Calculated properties

- CaMnCO$_4$ (space group Ccc2): PBE+U lattice constant a 8.721 Å, lattice constant b 15.82 Å, lattice constant c 6.092 Å
- SnSi$_3$Ge$_4$ (space group Amm2): DFT-PBE lattice constant a 4.068 Å, lattice constant b 8.152 Å, lattice constant c 11.53 Å, density 4.288 g/cm³, mean distance to the nearest neighbour 2.457 Å, shortest distance from Ge to its first shell of neighbours 2.409 Å
- MgZnMnO4 (space group Imma): PBE+U lattice constant a 5.922 Å, lattice constant b 5.940 Å, lattice constant c 8.483 Å
- GaScO3 (space group R3c), +1.6% uniaxial strain along [11-20]: DFT-PBE lattice constant a 5.224 Å, lattice constant c 13.91 Å, density 4.875 g/cm³, mean distance to the nearest neighbour 1.981 Å, shortest distance from O to its first shell of neighbours 1.952 Å, longest distance from O to its first shell of neighbours 2.197 Å
- Ruddlesden-Popper Ba$_2$SnO$_4$ (space group I4/mmm), -3% biaxial strain in the (110) plane: DFT-PBEsol lattice constant a 4.142 Å, lattice constant c 12.77 Å, density 6.945 g/cm³, mean distance to the nearest neighbour 2.175 Å, shortest distance from Sn to its first shell of neighbours 2.037 Å, longest distance from Sn to its first shell of neighbours 2.071 Å [measured: Ba2SnO4 (I4/mmm): density 6.4 g/cm³ (nanostructure, experimental, nanocrystalline powder, hydrostatic in toluene); unstrained Ba2SnO4 (I4/mmm): a = 4.13, c = 13.27 Å]
- orthorhombic BaBr$_2$: DFT-PBEsol lattice constant a 8.154 Å, lattice constant b 4.902 Å, lattice constant c 9.830 Å, density 5.023 g/cm³, mean distance to the nearest neighbour 3.237 Å [measured: a = 8.276, b = 4.956, c = 9.919 Å (quoted from Brackett et al., on the paper's own axes), density 4.78 g/cm³ (orthorhombic)]
- CsYO$_2$ (space group P6$_3$/mmc): DFT-PBEsol lattice constant a 3.501 Å, lattice constant c 13.49 Å, density 5.886 g/cm³, mean distance to the nearest neighbour 2.489 Å, shortest distance from Cs to its first shell of neighbours 3.030 Å, longest distance from Cs to its first shell of neighbours 3.030 Å
- SnSi4Ge5 (space group R3m): DFT-PBEsol lattice constant a 3.990 Å, lattice constant c 49.09 Å, density 4.372 g/cm³, mean distance to the nearest neighbour 2.414 Å, shortest distance from Sn to its first shell of neighbours 2.542 Å, longest distance from Sn to its first shell of neighbours 2.635 Å